With PBE, we obtain for a (11-20)-oriented surface of Al1 As3 Ga3 Sb1 in P3m1 (t_film = 8.3 Å) an electron affinity of 3.91 eV.

Calculations on MnP-type nickel monosilicide with PBE (remark: doubtful: it includes the strain energy of another functional's geometry) yield a formation energy of -0.46 eV/atom. In the lab, NiSi (Pnma) shows a formation enthalpy of -85.772 kJ/mol.

With LDA, we obtain for CuAu-ordered Ga2SbAs in P-4m2 a volume of 24.9 Å³/atom.

With PBEsol+D3(BJ), we obtain for Br2 Cs3 I2 Rb1 in R-3m a volume of 46.2 Å³/atom.

Calculations on Hf1 O8 Si2 Sn1 in Imm2 with r2SCAN yield a hole mass (harmonic mean over directions) of 1.632 m_e.

With vdW-DF-C09, we obtain for a Nb atom occupying a Mo lattice site (Nb_Mo) in W-Mo compound WMo in Cmmm (x_Nb = 25%) a density of states within about 0.4 eV of the Fermi level of 0.491 states/eV per atom.

With PET-OMat-S (machine-learned potential), we obtain for the Pt-Fe-Ni compound PtFeNi6 in Fm-3m a formation energy of -0.07 eV/atom.

With PBE+D3(BJ), we obtain for a 2D sheet of Cd1 Mo1 O6 Te1 in P-421m (number of layers: 1) an electron affinity of 4.76 eV.

Calculations on the (100) surface of AgCuIn4 in I422 (10.1 Å film) with revPBE yield a theoretical band gap of 0.00 eV.

With SevenNet-l3i5 (machine-learned potential), we obtain for C substituting for N (next to 2 In and 4 Sc) in YSc2InN4 in P4/mmm (1 in 16) a substitution energy of 2.56 eV.

With PBE+D3(BJ), we obtain for a N atom occupying an O lattice site (N_O) in rutile-type silica (1 out of 16) a net spin moment of the cell of 1 μB and a largest spin moment on one atom of 0.660 μB.

With r2SCAN+rVV10, we obtain for a neutral Mg vacancy (V_Mg) in Mg-Ag-Cd compound MgAg2Cd in Fm-3m (supercell of 32 atoms) a density of states within about 0.4 eV of the Fermi level of 0.277 states/eV per atom.

Calculations on β-indium monoselenide with optB86b-vdW (remark: doubtful: it includes the strain energy of another functional's geometry) yield a formation energy of -0.48 eV/atom. Measurements on InSe (phase not stated) find a formation enthalpy of -118 kJ/mol (powder, 298.15 K, uncertainty 13 kJ/mol, auxiliary data not documented, oxygen combustion calorimetry).

With PW91, we obtain for a (110)-oriented surface of cubic potassium antimonide (t_film = 11.9 Å) an ionization potential of 2.66 eV. In experiments on K3Sb (phase not stated), the ionisation energy is 2.6 eV (film, effective photoemission threshold of photocathode).

With SevenNet-0 (machine-learned potential), we obtain for the Fe-Mo compound FeMo3 in Fm-3m a highest zone-centre vibration of the computed cell of 105.3 cm⁻¹ and an energy of mixing from Mo and Fe in the Im-3m structure of 138.7 meV/atom.

Calculations on a neutral Si vacancy (V_Si) in manganese iron silicide Mn2FeSi in Fm-3m (32-atom supercell, referenced to the pure elements) with TPSS (remark: not the ground state; doubtful: it includes the strain energy of another functional's geometry) yield a formation energy of 4.33 eV.

Calculations on a neutral Li vacancy in LiTaO3 in Cmcm (30-atom cell) with PBE yield a net spin moment of the cell of 0.984 μB and a largest spin moment on one atom of 0.150 μB.

With PET-OMat-S+D3(BJ) (machine-learned potential), we obtain for Li3 P1 S2 Se2 in Fmm2 a bulk modulus of 35 GPa.

With PBEsol, we obtain for a neutral La vacancy (V_La) in La1 Sb1 Te1 in P4/nmm (supercell of 24 atoms) a mean outward shift of the defect site's first shell of neighbours of -0.021 Å and a largest shift of a host atom of 0.112 Å.

Calculations on a 2D sheet of arsenic telluride (As2Te3) with r2SCAN yield a lattice constant a of 4.655 Å, a lattice constant b of 12.98 Å and a height between the outermost atoms of 3.191 Å.

With PBEsol, we obtain for the (11-20) surface of GeSiCSn in R3m (9.3 Å film) a work function of 4.54 eV.

Calculations on a (11-20)-oriented surface of rubidium palladium carbide Rb2PdC2 in P-3m1 (t_film = 8.0 Å) with HSE06@PBE yield a theoretical smallest direct gap of 1.936 eV. Experiment gives bulk Rb2PdC2 (P-3m1) a smallest direct gap of 2.77 eV (powder, diffuse reflectance).

Calculations on fcc indium with PBE+rVV10L yield a density of states within about 0.2 eV of the Fermi level of 0.473 states/eV per atom and a mean Fermi velocity of 13.99 10⁵ m/s.

With LDA, we obtain for a (100)-oriented slab of platinum digermanide (PtGe2) (thickness of about 12 Å, with substitution of the outermost Ge by Pb) a work function of 4.45 eV.

Calculations on the indium gallium aluminum oxide InGa2AlO6 in R3 with PBEsol yield a theoretical widest gap near the Fermi level of 2.622 eV and a theoretical gap between filled and empty levels of 2.622 eV.

Calculations on a neutral Ge vacancy (V_Ge) (site 6 of 9) in Ge9 Si1 in Cm (supercell of 30 atoms) with PBE yield a mean outward shift of the defect site's first shell of neighbours of -0.295 Å and a largest shift of a host atom of 0.323 Å.

Calculations on a S atom occupying a Sb lattice site (S_Sb) (next to 4 Ga) in Ga2 In2 P1 Sb3 in R3m (x_S = 16.7%) with vdW-DF-cx yield a density of states within about 0.4 eV of the Fermi level of 0.125 states/eV per atom.

With SevenNet-l3i5 (machine-learned potential), we obtain for Al3 Ga3 N5 P1 in P1 a bulk modulus of 148 GPa.

Calculations on a neutral Ag vacancy (V_Ag) in silver nitrite (AgNO2) in Imm2 (32-atom supercell, referenced to the pure elements) with SevenNet-0+D3(BJ) (machine-learned potential) yield a formation energy of -0.13 eV.

Calculations on the (110) surface of cubic CsO4Cl in F-43m (5.7 Å film) with PBE0@PBE (remark: doubtful: the cells may differ in a second way, such as a distortion that only some of them made, so their differences needn't come from the stated change) yield an ionization potential of 8.71 eV.

With AM05, we obtain for neutral interstitial B (B_i) in titanium niobium boride TiNbB2 in Amm2 (28-atom supercell, referenced to the pure elements) (remark: doubtful: it includes the strain energy of another functional's geometry) a formation energy of 1.96 eV.

Calculations on a (100)-oriented surface of In2 S1 Se1 in Pmn21 (t_film = 4.1 Å) with HSE06@PBE yield a theoretical band gap of 1.70 eV.